DFT results

crystal; symmetry; theory; result; measured
Ga₃Fe₁₃; Amm2; DFT (r2SCAN); "G 64 GPa; Young's modulus E 168 GPa"; -
Mg2HgZn2S5; I-4m2; DFT (r2SCAN); "phonon mean free path at 50% cumulative lattice thermal conductivity at 300 K (BTE, r2SCAN) 12.2 nm; average lattice thermal conductivity κL at 300 K without isotope scattering (Boltzmann transport equation, r2SCAN) 3.19 W m⁻¹ K⁻¹; Γ_4ph/Γ_total of heat-carrying phonons at 300 K (r2SCAN, BTE) 22.0 %"; -
zinc-blende BP; F4̄3m; r²SCAN+rVV10; formation energy from the elements -0.49 eV/atom; formation enthalpy -115.5 kJ/mol (298 K, fluorine combustion calorimetry)
SrIn2O4; Pnma; DFT (r2SCAN); formation energy from the elements -2.25 eV/atom; -